According to PBE0, wurtzite indium antimonide (+0.75% uniaxial strain parallel to [0001]) has a calculated band gap E_g of 0.91 eV. Measurements on unstrained InSb (F-43m) find a band gap of 0.16 eV.

At the r²SCAN level, WNi₆Zn [P4/mmm, #123] ((001) plane strained biaxially by +1%) shows a lattice constant a of 3.610 angstrom, a length of lattice vector c of 6.973 angstrom, a D_calc of 10.99 g/cm³, a nearest-neighbor distance averaged over all atoms of 2.505 angstrom, a smallest first-neighbour distance of nickel of 2.500 angstrom and a maximum first-shell bond length around nickel of 2.553 angstrom.